DFT results

The (100) face of ordered In0.2Al0.8N (#82) (7.1 Å thick layer) was studied in HISS, where its calculated band gap equals 2.28 eV. When In0.2Al0.8N (alloy, P63mc) is measured, the band gap is 4.44 eV (film, in the basal plane, 300 K, spectroscopic ellipsometry).
Within HSE06, the (010) face of Ga6P5Sb (#8) (11.7 Å thick layer) is found to have a calculated band gap of 1.10 eV.
Within HSE12s, the (100) face of BaPt2Zn2 (#139) (4.3 Å thick layer) is found to have a calculated band gap of 0.00 eV.
A (001) surface slab of Au3Cu2 (t_film ≈ 13 Å, surface ∥ parent {111}_tet) was studied in vdW-DF3-opt2, where its calculated band gap equals 0.00 eV.